Computed values

[DFT (r2SCAN)] monoclinic BaBiO3 (C2/m), -1% biaxial strain in the (001) plane (remark: without LO-TO splitting): top zone-centre optical mode = 526 cm-1; vs experiment: unstrained BaBiO3 (breathing-distorted perovskite, C2/m): highest zone-centre phonon 565 cm⁻¹ (Raman scattering)
[revPBE0] Ag2GeS2Te (Imm2): calculated lowest direct bandgap = 1.668 eV
[HISS] NbRuIrCo (Pmmm), pressure: 6 GPa: frequency of the lowest Γ-point optical mode (negative values denote imaginary frequencies) = 167.2 cm-1
[DFT (PBEsol)] ScNb2B4 (Immm): intrinsic resistivity at 300 K = 9.9 μΩ cm
[r²SCAN+D3(BJ)] Bi2OS2 (Ibam) (remark: doubtful: it includes the strain energy of another functional's geometry): formation energy = -0.74 eV/atom
[r²SCAN+SOC] InGa3AsSb3 (Cm): calculated energy band gap = 0.00 eV
[revTPSS] Ir5In (P-62m), same cell size and shape as Pt5In: DOS near E_F (about ±0.2 eV) = 0.947 states/eV per atom
[DFT (r2SCAN)] Tl4H3F (I4/mmm), same cell size and shape as K4H3F: frequency of the lowest Γ-point optical mode (negative values denote imaginary frequencies) = -823.0 cm-1
[r²SCAN+D3(BJ)] ZrMoS4 (Pmmn), +3.6% [100] uniaxial strain: V/N = 20.2 Å3/atom
[DFT (PBEsol)] CdAg2TiS4 (I-4), same cell size and shape as MgAg2TiS4: frequency of the lowest Γ-point optical mode (negative values denote imaginary frequencies) = 23.88 cm-1, ε_∞ (isotropic average) = 8.893, zero-frequency electronic refractive index (directional average) = 2.982
[hybrid DFT (HSE06)] SrW2O6 (C2/m), (001) in-plane biaxial strain of -1%: V/N = 13.8 Å3/atom
[rVV10] LuGaTe3 (Cmc21): K_0 = 28 GPa
[hybrid DFT (HSE06)] dicopper tin trisulfide (Imm2), under biaxial strain of +2% in the (001) plane, other dimensions fixed (remark: doubtful): calculated lowest direct bandgap = 0.522 eV
[hybrid DFT (HSE06)] Mo2MnS2Se4 (P3m1) (remark: not the ground state; doubtful: it includes the strain energy of another functional's geometry): formation energy = -0.60 eV/atom
[DFT-LDA] TaNiAl (P-6m2), same cell size and shape as TaNiGa: magnetic moment per atom = 0.00 μ_B/atom
[DFT (PBEsol)] iron diboride (Pnma), pressure: 5 GPa (remark: without LO-TO splitting): top zone-centre optical mode = 958 cm-1